- AgGaSSe (space group #6): PBE+D3(BJ) mean density of states in a window of roughly ±0.2 eV centred on EF 0.361 states/eV per atom
- GaAsP2S6 (space group #4), at the lattice parameters of GaAsP2Se6: rev-vdW-DF2 computed energy gap 1.0 eV
- ZnS2O5 (space group #60): DFT-PBEsol heat of formation -1.2 eV per atom
- Tl2HI (space group #123), at 1 gigapascals: DFT (LDA) mean density of states in a window of roughly ±0.2 eV centred on EF 0.099 states/eV per atom
- Ba2SbTaO6 (space group #123): DFT-PBE volume 15 A^3/atom
- Cs2SnGeBr3Cl3 (space group #47), +3% (001) biaxial strain: DFT-PBEsol volume 35 A^3/atom
- TiNb2CN2 (space group #156), +2.4% strain along [11-20], no Poisson relaxation: DFT-PBEsol mean density of states in a window of roughly ±0.2 eV centred on EF 0.460 states/eV per atom, energy relative to the unstrained structure 8.684 meV atom⁻¹, uniaxial tensile stress (negative in compression) 11.48 GPa
- CuPt-ordered Ga2PAs (space group #160), uniaxially strained by +1% along [11-20]: DFT-PBE volume 22 A^3/atom
- TaNbCN (space group #156), -3.6% (10-10) biaxial strain: DFT (r2SCAN) mean density of states in a window of roughly ±0.2 eV centred on EF 0.529 states/eV per atom, average vF 4.415 10⁵ m/s, energy relative to the unstrained structure 24.61 meV atom⁻¹, mean in-plane normal stress in the tension-positive convention -6.958 GPa
- rocksalt GaN (space group #225): HSEsol computed energy gap 1.8 eV; vs measured: GaN (P63mc): band gap = 3.4 eV (bulk)
- LaPtAl3 (space group #107): DFT-PBE mean density of states in a window of roughly ±0.2 eV centred on EF 0.504 states/eV per atom, G_VRH 43.90 GPa, aggregate Young's modulus Y (VRH) 113.6 GPa, C11 144.7 GPa, C12 49.77 GPa, C13 72.69 GPa
- Sn8SSe3Te4 (space group #12): optB88-vdW volume 31 A^3/atom
- Ta2NbSi6 (space group #21): DFT-PBEsol mean density of states in a window of roughly ±0.2 eV centred on EF 0.373 states/eV per atom
- AlB5N6 (space group R32), +1% biaxial strain in the (0001) plane: DFT (LDA) computed energy gap 3.6 eV
- Li3Co2NiO6 (space group #12), -1.6% (001) biaxial strain: PET-OMat-S (machine-learned potential) energy relative to the unstrained structure 3.225 meV atom⁻¹, mean in-plane normal stress in the tension-positive convention -3.980 GPa
- hexagonal BN: GW (G0W0 from PBE) computed smallest valence-to-conduction band gap at the same k-point 4.928 eV; vs measured: BN (hexagonal (layered), P63/mmc): smallest direct gap = 6.42 eV (film, 300 K, photocurrent excitation spectroscopy)